Calculated properties

[MACE-MPA-0 (machine-learned potential)] As7Mg4P (space group P1, #1): volume = 27.0 A^3/atom
[DFT-PBEsol] Ba3Ge2Mg (space group Ibam, #72): volume = 33.6 A^3/atom
[DFT-PBEsol] BaBiCuS3 (space group Cmcm): volume = 23.3 A^3/atom
[r2SCAN+D3(BJ)] beta-Cu3Ti: volume = 12.3 A^3/atom
[DFT (r2SCAN)] GaInSe3 (space group Cc, #9): volume = 27.5 A^3/atom
[DFT (r2SCAN)] Al2Rb2SSe3 (space group P1, #1): volume = 31.2 A^3/atom
[rev-vdW-DF2] Ga2SSe (space group R3m, #160): volume = 23.3 A^3/atom
[DFT-PBEsol] Hf2InPd3 (space group P-3m1, #164): volume = 17.5 A^3/atom
[DFT (r2SCAN)] C2GeN4 (space group Pn-3m, #224): volume = 23.0 A^3/atom
[DFT (r2SCAN)] Na3Sr3Sb2Bi (space group P-62m): volume = 32.4 A^3/atom
[DFT (r2SCAN)] N4PSc4Ta (space group Immm, #71): volume = 12.4 A^3/atom
[SevenNet-l3i5 (machine-learned potential)] BrCs2Fe2I5 (space group Cm, #8): volume = 48.7 A^3/atom
[DFT-PBEsol] AgAl4Ni7Ti4 (space group P-43m, #215): volume = 12.8 A^3/atom
[DFT (r2SCAN)] Pb4SnS3Se2 (space group Imm2): volume = 27.4 A^3/atom
[DFT (r2SCAN)] CdCoO2 (space group P4/mmm, #123): volume = 11.6 A^3/atom
[MACE-MPA-0 (machine-learned potential)] Sc8Si (space group I4/mmm): volume = 22.4 A^3/atom
[DFT (r2SCAN)] Co6Ta3W (space group P1, #1): volume = 12.9 A^3/atom
[DFT (LDA)] Nb2Mo2Co3 (space group P3m1): volume = 13.3 A^3/atom
[PET-OMat-S (machine-learned potential)] CeIrGe3 (space group I4mm): volume = 19.8 A^3/atom
[HISS] Al2PZr6 (space group P-62m, #189): volume = 20.3 A^3/atom
[DFT-PBEsol] Mg2GeO4 (space group Fd-3m): volume = 10.1 A^3/atom; vs experimental value: volume = 10.01 Å³/atom (diffraction)
[DFT-PBEsol] BaGdS2 (space group C2/m, #12): volume = 25.5 A^3/atom
[DFT (r2SCAN)] In2MgRh3 (space group P-3m1, #164): volume = 15.9 A^3/atom
[DFT-PBEsol] OS2W (space group Cmme, #67): volume = 22.8 A^3/atom